{"formula": "trigonal In₂NP", "sg": "P3m1, no. 156", "xc": "r²SCAN", "remark": "without LO-TO splitting", "highest-frequency Γ mode without LO–TO splitting [cm⁻¹]": 540}
{"formula": "α-Al₄SiC₄", "xc": "r²SCAN+D3(BJ)-ATM", "remark": "without LO-TO splitting", "highest-frequency Γ mode without LO–TO splitting [cm⁻¹]": 922}
{"formula": "tetragonal TiRuHfSi₂", "sg": "I4̄m2, no. 119", "xc": "HISS", "remark": "without LO-TO splitting", "highest-frequency Γ mode without LO–TO splitting [cm⁻¹]": 554}
{"formula": "AgSbS", "sg": "C2/m", "case": "at 6 GPa", "xc": "PBEsol", "remark": "without LO-TO splitting", "highest-frequency Γ mode without LO–TO splitting [cm⁻¹]": 271}
{"formula": "tetragonal InZnY₂", "sg": "P4/mmm, no. 123", "case": "-2.4% uniaxial strain along [001]", "xc": "PBEsol", "remark": "without LO-TO splitting", "highest-frequency Γ mode without LO–TO splitting [cm⁻¹]": 162}
{"formula": "AgNCO", "sg": "Cmcm", "xc": "HSE06+D3", "remark": "doubtful: it relaxed to a cell whose proportions differ from the given one's by over 8%; without LO-TO splitting", "highest-frequency Γ mode without LO–TO splitting [cm⁻¹]": 2290}
{"formula": "rhombohedral FeV₃Nb₂", "sg": "R3̄m, no. 166", "case": "+3% biaxial strain in the (0001) plane", "xc": "r²SCAN", "remark": "without LO-TO splitting", "highest-frequency Γ mode without LO–TO splitting [cm⁻¹]": 391}
{"formula": "In2GaAlP4", "sg": "Cm", "case": "-3.6% biaxial strain in the (100) plane, other dimensions held", "xc": "r²SCAN", "remark": "without LO-TO splitting", "highest-frequency Γ mode without LO–TO splitting [cm⁻¹]": 459}
{"formula": "rhombohedral AuCN (gold(I) cyanide)", "sg": "R3m, no. 160", "xc": "r²SCAN+D3(BJ)", "remark": "without LO-TO splitting", "highest-frequency Γ mode without LO–TO splitting [cm⁻¹]": 2243, "experiment": "AuCN (P6mm): highest zone-centre phonon = 2236 cm⁻¹ (powder, infrared spectroscopy)"}
{"formula": "tetragonal Cu₂SrSiSe₄", "sg": "I4̄2m, no. 121", "xc": "r²SCAN", "remark": "without LO-TO splitting", "highest-frequency Γ mode without LO–TO splitting [cm⁻¹]": 414}
{"formula": "cubic SnCuRhTi", "sg": "F4̄3m, no. 216", "xc": "r²SCAN", "remark": "without LO-TO splitting", "highest-frequency Γ mode without LO–TO splitting [cm⁻¹]": 210}
{"formula": "cubic RhBa₂", "sg": "Fm3̄m, no. 225", "xc": "PET-OMat-S (machine-learned potential)", "remark": "without LO-TO splitting", "highest-frequency Γ mode without LO–TO splitting [cm⁻¹]": 86}